Computed values

With DFT (r2SCAN), we obtain for orthorhombic ZnSr₂Si (Amm2) a G of 24 GPa and a Young's modulus of 59 GPa.

With DFT (r2SCAN), we obtain for rhombohedral Co₃FeZr₂ (R3̄m) an elongation of the Wulff shape of 1.002, an equilibrium morphology flatness of 1, a weighted surface energy γ̄ (Wulff shape) of 2.32 J m-2, a formation energy of a 5 nm nanoparticle of 0.036 eV/atom and a sphericity of the Wulff shape of 0.98.

Calculations on tetragonal Co₂ThGe₂ (I4/mmm) with DFT (r2SCAN) yield a G of 75 GPa and a Young's modulus of 192 GPa.

With r²SCAN+rVV10, we obtain for tetragonal Fe₂Ba₃O₆ (I4/mmm) a G of 50 GPa and a Young's modulus of 129 GPa.

Calculations on Na3SI (Pnma) with r²SCAN+rVV10 yield a net magnetization of 0.00 μB/atom.

Calculations on monoclinic Ba₂CoP₂O₈ (P2₁/c) with r²SCAN+U yield an average volume per atom of 14.7 A^3/atom. In experiments on Ba2CoP2O8 (P21/c), the volume is 14.55 Å³/atom (diffraction).

With DFT (r2SCAN), we obtain for the orthorhombic PtV₂₀Si₄C₇(001) surface (Cmm2) an E_surf of 2.42 J m-2.

With DFT (r2SCAN), we obtain for rhombohedral Fe₄Mn₄MgSr₇O₂₄ (R3m) an enthalpy of formation of -2.36 eV/atom.

Calculations on orthorhombic OsZrP (Pnma) with DFT (r2SCAN) yield a bulk modulus K of 241 GPa.

Calculations on C40 VGe₂ with DFT (r2SCAN) yield a bulk modulus K of 145 GPa.

Calculations on tetragonal Pd₃AgS₄ (P4₂/m) with DFT (r2SCAN) yield a crystallographic density Dx of 6.30 g/cm3, an E_compound − E_competing phases of 23 meV/atom, an atomization energy per atom of 3.73 eV/atom and a density of states at the Fermi energy of 0.27 per eV per atom.

With r²SCAN+U, we obtain for the triclinic Ti₂Fe₄O₉(11̄0) surface (P1̄) (on: anion) an energy of adsorption Ead of H bound to an anion of -0.41 eV.

Calculations on the trigonal ordered ScSe₀.₇₅S₀.₂₅(101̄1) surface (P3̄m1) with DFT (r2SCAN) yield an E_surf of 0.94 J m-2.

Calculations on orthorhombic Pr₂SiP (Cmcm) with DFT (r2SCAN) yield a G of 47 GPa and a Young's modulus of 118 GPa.

Calculations on monoclinic WNbS₄ (Pm) with r²SCAN+rVV10 yield an exfoliation energy (E_exf) of 24.76 meV/Å^2.

Calculations on the orthorhombic InPdSr(210) surface (Pnma) with r²SCAN+rVV10 yield a WF of 3.26 eV.